Computed values

Measurements on InCuO2 (R-3m) find a volume of 13.60 Å³/atom (diffraction). At the PW91 level, 3R-InCuO2 shows a volume of 14 Å³ per atom.
According to PBEsol, trigonal ordered Mg0.5Zn0.5O in P3m1 (+2% biaxial strain in the (0001) plane) has a lattice constant a of 3.333 Å, a lattice constant c of 4.994 Å, a density of 4.207 g/cm³, a mean distance to the nearest neighbour of 1.987 Å, a shortest distance from Zn to its first shell of neighbours of 1.992 Å and a longest distance from Zn to its first shell of neighbours of 1.995 Å.
According to r2SCAN+D3(BJ), monoclinic InScO3 in Cm has an electron effective mass of 0.35 electron masses.
At the LDA level, orthorhombic ReW2 in Fmmm shows a density of states within about 0.2 eV of the Fermi level of 0.760 states/eV per atom and a mean Fermi velocity of 6.760 10⁵ m/s.
In experiments on GeO2 (P42/mnm), the volume is 9.23 Å³/atom (diffraction). According to MACE-MPA-0 (machine-learned potential), monoclinic GeO2 in C2/c has a volume of 17 Å³ per atom.
According to PBE+SOC, trigonal MoAlN2 in P-3m1 (at 6 GPa) has a density of states within about 0.2 eV of the Fermi level of 0.272 states/eV per atom and a mean Fermi velocity of 6.610 10⁵ m/s.
According to r2SCAN, an atomically thin sheet of Pb3GeSe4 (remark: doubtful: it includes the strain energy of another functional's geometry) has a formation energy of -0.2 eV per atom.
According to PBEsol, orthorhombic ordered Si0.25Sn0.25Ge0.5O2 in Cmmm has a lowest optical phonon at the zone centre (negative if imaginary) of 147.8 cm⁻¹, a mean electronic relative permittivity of 4.239 and a long-wavelength refractive index (mean over directions) of 2.059.
According to WC, Sn5C3Ge2 in P3m1 has a volume of 21 Å³ per atom.
According to MACE-MPA-0 (machine-learned potential), tetragonal In2CdSiO6 in P4/mmm has a formation energy of -1.1 eV per atom.
Experimentally, ZrGeO4 (I41/a) has a volume of 10.41 Å³/atom (diffraction). At the PBE level, tetragonal ZrGeO4 in P-4m2 shows a volume of 11 Å³ per atom.
In the lab, unstrained ReCrO4 (C2/m) shows a volume of 10.23 Å³/atom (diffraction). At the PBE level, ReCrO4 in Immm (+2.25% uniaxial strain along [001]) shows a volume of 11 Å³ per atom.
According to PBE+U, monoclinic Cr2Li2TeO6 in C2/m has a volume of 12 Å³ per atom.
According to PET-OMat-S+D3(BJ) (machine-learned potential), triclinic ordered Se1.5S5.5As in P-1 has a formation energy of 0.2 eV per atom.
At the PBEsol level, rhombohedral GaAg4Cu2Si in R-3m (remark: doubtful: it includes the strain energy of another functional's geometry) shows a formation energy of 0.1 eV per atom.
According to SevenNet-l3i5 (machine-learned potential), monoclinic ordered Hf0.375Zr0.375Ti0.25O2 in C2 has a volume of 11 Å³ per atom.
According to PBE+D3(BJ), monoclinic BiSbTe3 in P2/m has a lattice constant a of 7.509 Å, a lattice constant b of 4.325 Å, a lattice constant c of 10.36 Å, a density of 7.258 g/cm³, a mean distance to the nearest neighbour of 3.053 Å and a β of the conventional cell of 104.0 °.
In the lab, GeTe (R3m) shows an optical gap of 0.8 eV (crystalline, approximate absorption edge, probably Burstein-shifted above the true gap). At the GW (G₀W₀@PBE) level, cubic GeTe in Fm-3m shows a calculated band gap of 0.4 eV.
According to r2SCAN, triclinic In2AgRbBr8 in P-1 has a lattice constant a of 6.895 Å, a lattice constant b of 7.406 Å, a lattice constant c of 7.632 Å, a density of 4.648 g/cm³, a mean distance to the nearest neighbour of 2.720 Å and a shortest distance from In to its first shell of neighbours of 2.585 Å.
At the rev-vdW-DF2 level, Sc2Ge2Te5 in P3m1 (P3m1 order with 29% unlike pairs) shows a density of states within about 0.4 eV of the Fermi level of 0.415 states/eV per atom and an energy relative to the P-3m1 order of 29.02 meV/atom.
At the PBE+D3(BJ) level, SnZrS4 in P-3m1 shows a density of 4.231 g/cm³, a mean distance to the nearest neighbour of 2.569 Å, a lattice constant a of 3.650 Å, a lattice constant c of 11.50 Å and a mean distance from the Zr site to its 6 nearest neighbours of 2.561 Å.
At the PBEsol level, tetragonal YAgCs2Br6 in P4/mmm shows a volume of 35 Å³ per atom.
In experiments on TaN (P-6m2), the volume is 10.78 Å³/atom (diffraction). According to PBE, theta-TaN in P-6m2 has a volume of 11 Å³ per atom.
At the PBE+rVV10L level, tetragonal TiSnPb2O6 in P4mm (remark: doubtful: it includes the strain energy of another functional's geometry) shows a formation energy of -2.0 eV per atom.